Ta$_3$Nb$_2$Te$_4$ in Cm was studied in DFT-LDA, where its density of states within about 0.4 eV of the Fermi level equals 0.609 states/eV per atom.

Within mBEEF, an oxygen dopant on a phosphorus site (OP) in Ba$_2$MgP$_2$ in Ibam (1 in 12) (remark: doubtful: it includes the strain energy of another functional's geometry) is found to have a substitution energy of -1.0 eV.

A platinum dopant on an iridium site (PtIr) in A15 Cr$_3$Ir (1 in 8) was studied in DFT (PBEsol), where its substitution energy equals 0.2 eV.

Within DFT (PBEsol), InGa$_5$P$_4$As$_2$ in Cm is found to have a lattice constant a of 6.826 Å, a lattice constant b of 3.956 Å, a lattice constant c of 19.37 Å, a density of 4.680 g/cm³, a mean distance to the nearest neighbour of 2.386 Å and a mean distance from In to its 4 nearest neighbours of 2.495 Å.

Within SevenNet-0 (machine-learned potential), ordered Cd$_{0.8}$Zn$_{0.2}$Se$_{0.8}$Te$_{0.2}$ in C2 is found to have a volume of 30 Å³/atom.

SrAuGa2Sn in Imm2 was studied in r2SCAN meta-GGA, where its lattice constant a equals 4.389 Å, its lattice constant b equals 4.653 Å, its lattice constant c equals 11.34 Å, its density equals 7.780 g/cm³, its mean distance to the nearest neighbour equals 2.782 Å and its shortest distance between two atoms equals 2.518 Å.

Within HSE06 hybrid DFT, a (001) film of Y2PtSi (about 7 Å thick (on the ordered crystal's own axes), with Sc for the outermost Y) is found to have a density of states within about 0.2 eV of the Fermi level of 0.237 states/eV per atom.

A neutral selenium vacancy defect (VSe) (site 2 of 3) in ordered HfS$_{0.5}$Se$_{1.5}$ in P3m1 (24-atom cell) was studied in HSE06 hybrid DFT (remark: doubtful: the moment doesn't fit the electron count, so bands are partly filled on this k-mesh), where its computed widest gap near the Fermi level equals 0.481 eV, its computed gap between filled and empty levels equals 0.000 eV, its net spin moment of the cell equals 1.5 μB and its largest spin moment on one atom equals 0.205 μB. In the lab, undoped HfS0.5Se1.5 (alloy, P-3m1) shows a band gap of 1.35 eV (300 K, optical absorption edge).

The (001) surface plane of VP$_4$ in C2/m (14.6 Å film) was studied in DFT (PBEsol), where its surface energy equals 1.6 J/m2.

ordered In$_{0.5}$GaAl$_{0.5}$Se$_3$ in C2/c was studied in PET-OMat-S+D3(BJ) (machine-learned potential), where its bulk modulus equals 56 GPa.

Neutral antisite phosphorus on the arsenic sublattice (PAs) (next to 1 Ga and 3 In) in ordered In$_{0.5}$Ga$_{0.5}$P$_{0.75}$As$_{0.25}$ in Pm (32-atom cell, from the pure elements) was studied in DFT-LDA (remark: doubtful: it includes the strain energy of another functional's geometry), where its defect formation energy equals -0.1 eV.

Within DFT (PBEsol), the (010) surface plane of TiCoAl$_4$ in Amm2 (5.9 Å film) is found to have a work function of 4.3 eV.

Within DFT (PBEsol), Pd$_5$CuIn$_4$ in P4/mmm is found to have an energy of formation of -0.5 eV/atom.

The (010) surface of YBiO4 in C2/c (16.6 Å film) was studied in vdW-DF3-opt2, where its electron affinity equals 6.3 eV.

An aluminum dopant on a zinc site (AlZn) (site 2 of 2) in Cs$_2$Zn$_3$S$_4$ in Ibam (1 in 12) was studied in HSE06 hybrid DFT, where its substitution energy equals 1.3 eV.

Within sX-LDA, La$_2$YIn$_3$Se$_4$S$_2$ in P$\bar{1}$ is found to have a computed band gap of 1.4 eV.

Nb$_6$Co$_2$BiSb in Pm was studied in PET-OMat-S (machine-learned potential), where its transverse speed of sound in a polycrystal equals 2.380 km/s and its elastic Debye temperature equals 300.8 K.

Co$_3$Ni$_2$O$_8$ in C2/m was studied in vdW-DF (remark: doubtful: it includes the strain energy of another functional's geometry), where its energy of formation equals -1.1 eV/atom.

The (010) surface plane of In$_2$Ga$_3$N$_3$As$_2$ in Cm (3.6 Å film) was studied in HSE06 hybrid DFT, where its ionization energy equals 5.8 eV.

Sn$_2$CdS$_3$ in I4/mmm was studied in DFT-LDA, where its density of states within about 0.4 eV of the Fermi level equals 0.103 states/eV per atom.

The (11$\bar{2}$0) surface plane of ordered In$_{0.6}$Al$_{0.4}$P$_{0.6}$Sb$_{0.4}$ in R3m (6.3 Å film) was studied in r2SCAN meta-GGA, where its surface energy equals 0.6 J/m2.

A neutral niobium vacancy defect (VNb) (site 3 of 3) in ordered NbS$_{0.5}$Se$_{1.5}$ in P$\bar{6}$m2 (36-atom cell) was studied in r2SCAN+D3(BJ), where its mean outward shift of the defect site's first shell of neighbours equals 0.674 Å and its largest shift of a host atom equals 2.021 Å.

The (010) surface plane of CaAl$_2$O$_4$ in P2$_1$/m (9.4 Å film) was studied in DFT (PBEsol), where its ionization energy equals 5.5 eV.

Within r2SCAN meta-GGA, the (11$\bar{2}$0) surface plane of ordered Sr$_{0.5}$Ca$_{0.5}$AuZn in P$\bar{3}$m1 (9.0 Å film) is found to have a surface energy of 0.8 J/m2.

ZrTi5Co4Si6 in Amm2 was studied in r2SCAN+rVV10 (remark: doubtful: it includes the strain energy of another functional's geometry), where its energy of mixing from Zr3Co2Si3 and Ti3Co2Si3 in the Cmcm structure equals 7.161 meV/atom.

Within DFT (PBEsol), Ti$_2$IrCo$_2$PtAl$_2$ in P$\bar{4}$m2 is found to have a density of states within about 0.4 eV of the Fermi level of 0.602 states/eV per atom, a spin polarisation near the Fermi level of 17.69 % and a largest spin moment on one atom of 1.124 μB.

Within r2SCAN meta-GGA, a chromium dopant on a manganese site (CrMn) in Ag$_4$Mn$_3$Te$_8$ in R$\bar{3}$m (1 in 6) is found to have a substitution energy of -0.1 eV.

A neutral sulfur vacancy defect (VS) (site 2 of 4) in NbW$_2$MoS$_8$ in Imm2 (24-atom cell) was studied in r2SCAN+D3(BJ), where its density of states within about 0.4 eV of the Fermi level equals 0.168 states/eV per atom.

Within WC, an arsenic dopant on a cobalt site (AsCo) (6-fold site) in Ti$_4$Co$_7$Ge$_6$ in Im$\bar{3}$m (1 in 14) (remark: doubtful) is found to have a net spin moment of the cell of 0.000 μB.

A neutral Al vacancy (next to 3 Al, 12 Fe and 1 Nb) in NbFe8Al3 in P3m1 (36-atom cell, from the pure elements) was studied in r2SCAN meta-GGA, where its defect formation energy equals 3.5 eV.

The (010) surface plane of Sc$_2$InN$_3$ in C2/c (14.4 Å film) was studied in r2SCAN meta-GGA, where its electron affinity equals 3.6 eV.

Within TPSS, Mg$_2$C$_3$ in Pnnm is found to have a computed widest gap near the Fermi level of 1.674 eV and a computed gap between filled and empty levels of 1.674 eV.